With HSE06 hybrid DFT, we obtain for germanium selenide [No. 198] a calculated minimum vertical gap between the valence and conduction bands of 1.65 eV and a calculated Eg (with SOC) of 1.59 eV. Experiment gives GeSe (Pnma) a smallest direct gap of 1.15 eV (single crystal, room-temperature absorption). Experiment gives GeSe (orthorhombic) a band gap of 1.2 eV (approximate value).
Calculations on Hg2GeTe4 [No. 7] with HSE06 hybrid DFT yield a calculated minimum vertical gap between the valence and conduction bands of 0.84 eV. In the lab, Hg2GeTe4 (I-4) shows a band gap of 0.4 eV (polycrystal, Goldsmid-Sharp estimate from the measured Seebeck maximum).
Calculations on Dy2ScAlTeSe5 [No. 8] with HSE06 hybrid DFT (remark: 4f levels left out) yield a calculated minimum vertical gap between the valence and conduction bands of 0.97 eV.
With HSE06 hybrid DFT, we obtain for BaCdTe2 [No. 62] a calculated minimum vertical gap between the valence and conduction bands of 1.96 eV.
With HSE06 hybrid DFT, we obtain for Mg2CrH6 [No. 15] a calculated minimum vertical gap between the valence and conduction bands of 1.45 eV.
Calculations on OsAlP [No. 41] with HSE06 hybrid DFT yield a calculated minimum vertical gap between the valence and conduction bands of 1.35 eV.
With HSE06 hybrid DFT, we obtain for ordered Hg0.5Cd0.5As2 [No. 20] a calculated minimum vertical gap between the valence and conduction bands of 0.59 eV.
Calculations on rhombohedral gallium fluoride with HSE06 hybrid DFT yield a calculated minimum vertical gap between the valence and conduction bands of 7.77 eV. Experimentally, it has a band gap of 9.8 eV.
Calculations on K2CdSn [No. 63] with r2SCAN meta-GGA yield a calculated minimum vertical gap between the valence and conduction bands of 0.48 eV.
Calculations on TlInO2 [No. 166] with HSE06 hybrid DFT yield a calculated minimum vertical gap between the valence and conduction bands of 2.08 eV and a calculated Eg (with SOC) of 1.20 eV.
With HSE06 hybrid DFT, we obtain for fresnoite-type K2V3O8 a calculated minimum vertical gap between the valence and conduction bands of 3.13 eV, a mass density of 2.80 g/cc and a formation energy ΔEcp relative to the most competing phases of -27 meV/atom. In the lab, it shows an optical gap of 0.5 eV (in the basal plane, ab-plane reflectance with Kramers-Kronig analysis).
With HSE06+D3, we obtain for Sn9W4Se4S19 [P3] a calculated minimum vertical gap between the valence and conduction bands of 1.13 eV, a mass density of 5.78 g/cc and a formation energy ΔEcp relative to the most competing phases of 91 meV/atom.
With r2SCAN meta-GGA, we obtain for GaSiCN [No. 160] a calculated minimum vertical gap between the valence and conduction bands of 3.37 eV.
With HSE06 hybrid DFT, we obtain for ordered In1.5Al0.5Ge0.5Si0.5As2 [No. 31] a calculated minimum vertical gap between the valence and conduction bands of 1.08 eV.
With HSE06 hybrid DFT, we obtain for YAlTeO6 [No. 163] a calculated minimum vertical gap between the valence and conduction bands of 5.76 eV.
With HSE06 hybrid DFT, we obtain for CdInPS [Pmn21] a calculated minimum vertical gap between the valence and conduction bands of 1.59 eV.
Calculations on Ba3BiN [P63/mmc] with HSE06 hybrid DFT yield a calculated minimum vertical gap between the valence and conduction bands of 1.41 eV.
Calculations on NdAsSe [No. 62] with r2SCAN meta-GGA (remark: 4f levels left out) yield a calculated minimum vertical gap between the valence and conduction bands of 0.70 eV and a calculated Eg (with SOC) of 0.35 eV.
Calculations on Gd2AlSbO7 [Imma] with HSE06 hybrid DFT yield a calculated minimum vertical gap between the valence and conduction bands of 4.55 eV and a calculated Eg (with SOC) of 4.34 eV.
Calculations on Ge3As2Te3 [No. 160] with HSE06 hybrid DFT yield a calculated minimum vertical gap between the valence and conduction bands of 0.49 eV.
Calculations on CuScSe2 [No. 156] with HSE06 hybrid DFT yield a calculated minimum vertical gap between the valence and conduction bands of 2.31 eV, a mass density of 5.21 g/cc and a formation energy ΔEcp relative to the most competing phases of 10 meV/atom. In experiments on CuScSe2 (trigonal, P-3), the density is 5.39 g/cm³ (X-ray).
Calculations on KLaIn4I8 [No. 82] with r²SCAN+rVV10 yield a calculated minimum vertical gap between the valence and conduction bands of 2.13 eV.
With r²SCAN+U, we obtain for Sr4Fe4O11 [Cmmm] a calculated minimum vertical gap between the valence and conduction bands of 1.01 eV.
With HSE06 hybrid DFT, we obtain for DyAgSe2 [I41md] (remark: 4f levels left out) a calculated minimum vertical gap between the valence and conduction bands of 2.68 eV and a calculated Eg (with SOC) of 1.43 eV.
With HSE06 hybrid DFT, we obtain for CdGe6Te7 [No. 160] a calculated minimum vertical gap between the valence and conduction bands of 0.96 eV.
Calculations on Ba2HfSi2O8 [No. 100] with HSE06 hybrid DFT yield a calculated minimum vertical gap between the valence and conduction bands of 6.08 eV and a calculated Eg (with SOC) of 5.99 eV.
Calculations on Pb8NiSi6O21 [R-3c] with HSE06 hybrid DFT yield a calculated minimum vertical gap between the valence and conduction bands of 4.42 eV.
With HSE06 hybrid DFT, we obtain for LiNbO3-type zinc metagermanate a calculated minimum vertical gap between the valence and conduction bands of 3.62 eV and a calculated Eg (with SOC) of 3.61 eV.
With r²SCAN+U, we obtain for Cu2MgPtO4 [No. 10] a calculated minimum vertical gap between the valence and conduction bands of 1.34 eV.
Calculations on ordered Na2AlTa0.5Nb0.5O5 [No. 6] with PBE0 yield a calculated minimum vertical gap between the valence and conduction bands of 4.87 eV and a mass density of 4.43 g/cc.
Calculations on OsIrGeAs3 [No. 6] with HSE06 hybrid DFT yield a calculated minimum vertical gap between the valence and conduction bands of 0.84 eV.
Calculations on Ge2SiI6 [No. 148] with HSE06 hybrid DFT yield a calculated minimum vertical gap between the valence and conduction bands of 2.39 eV.